Simulation summary

Task: estimate the PBE result for Cl2 Ni1 O2 Sr2 (space group I4/mmm).
Answer: cell volume per atom 18.4 Å³ per atom

Task: estimate the PBE result for B1 HoSe.
Answer: cell volume per atom 23.5 Å³ per atom
When it is measured, the volume is 22.91 Å³/atom (diffraction).

Task: estimate the r2SCAN+U result for the vanadium molybdenum oxide VMo3O6 (space group Pc).
Answer: cell volume per atom 11.6 Å³ per atom

Q: What does PBE give for LaIr4B4 (space group P42/nmc)?
A: The cell volume per atom is 12.5 Å³ per atom.
Experimentally, LaIr4B4 (P42/n) has a volume of 12.99 Å³/atom (diffraction).